{"compound": "AsCrInO₆", "space_group": "P312", "method": "PW91", "volume per atom [Å3/atom]": 10.8}
{"compound": "Ge₂N₄Si", "space_group": "Pm", "method": "PBEsol", "volume per atom [Å3/atom]": 11.9}
{"compound": "Cd2SSe", "space_group": "P-4m2", "method": "PBE+D3(BJ)", "volume per atom [Å3/atom]": 26.9}
{"compound": "ordered Sr₀.₅Ba₀.₅H₂", "space_group": "P4/mmm", "method": "PBEsol", "volume per atom [Å3/atom]": 18.4}
{"compound": "BrO₂PbSb", "space_group": "I4mm", "method": "MACE-MPA-0 (machine-learned potential)", "volume per atom [Å3/atom]": 20.7}
{"compound": "ordered Sn₀.₅Ge₀.₅I₂", "space_group": "P2/m", "method": "rVV10", "volume per atom [Å3/atom]": 39.3}
{"compound": "CrBr3", "space_group": "R-3", "method": "rev-vdW-DF2", "volume per atom [Å3/atom]": 26.3, "experiment": "volume = 25.74 Å³/atom (diffraction)"}
{"compound": "GeO₆Se₂", "space_group": "P2₁/c", "method": "RPBE", "volume per atom [Å3/atom]": 15.4}
{"compound": "AlNi5", "space_group": "C2/m", "method": "MEAM (force field)", "volume per atom [Å3/atom]": 11.3}
{"compound": "Nb3Se5S", "space_group": "Cm", "method": "rev-vdW-DF2", "volume per atom [Å3/atom]": 21.9}
{"compound": "GaLaO₆Sc₂", "space_group": "R3", "method": "r2SCAN", "volume per atom [Å3/atom]": 12.0}
{"compound": "CoNiPd", "space_group": "P3m1", "method": "PET-OMat-S (machine-learned potential)", "volume per atom [Å3/atom]": 12.5}
{"compound": "L10 NiPt", "space_group": "P4/mmm", "method": "EAM (force field)", "volume per atom [Å3/atom]": 12.6}
{"compound": "AsGaIn₂N₂", "space_group": "P3m1", "method": "PET-MAD-S 1.6 (machine-learned potential)", "volume per atom [Å3/atom]": 17.5}
{"compound": "NbO₄W", "space_group": "Cmmm", "method": "PET-OMAD-S (machine-learned potential)", "volume per atom [Å3/atom]": 11.3}
{"compound": "PdAuSn8", "space_group": "C222", "method": "PBEsol", "volume per atom [Å3/atom]": 24.2}
{"compound": "zinc-blende InSb", "method": "LDA", "volume per atom [Å3/atom]": 33.2, "experiment": "volume = 33.98 Å³/atom (diffraction)"}
{"compound": "HfN₆W₃Zr₂", "space_group": "P6̄", "method": "PET-OMat-S (machine-learned potential)", "volume per atom [Å3/atom]": 11.9}
{"compound": "L10 NiPd", "method": "MEAM (force field)", "volume per atom [Å3/atom]": 13.1}
{"compound": "ordered Si₀.₅Sn₀.₁₂₅Ge₀.₃₇₅", "space_group": "Pm3̄m", "method": "PBE", "volume per atom [Å3/atom]": 19.2}
{"compound": "Ga₂Li₃", "space_group": "R3̄m", "method": "PET-OMAD-S (machine-learned potential)", "volume per atom [Å3/atom]": 14.7, "experiment": "volume = 15.30 Å³/atom (diffraction)"}
{"compound": "C₄N₂Nb₃Ta₃", "space_group": "C2", "method": "PET-OMat-S (machine-learned potential)", "volume per atom [Å3/atom]": 12.1}
{"compound": "sulvanite Cu3NbSe4", "space_group": "P-43m", "method": "r2SCAN+D3(BJ)-ATM", "volume per atom [Å3/atom]": 22.2}
{"compound": "GePbSiSn", "space_group": "Pmm2", "method": "PET-OMAD-S (machine-learned potential)", "volume per atom [Å3/atom]": 29.1}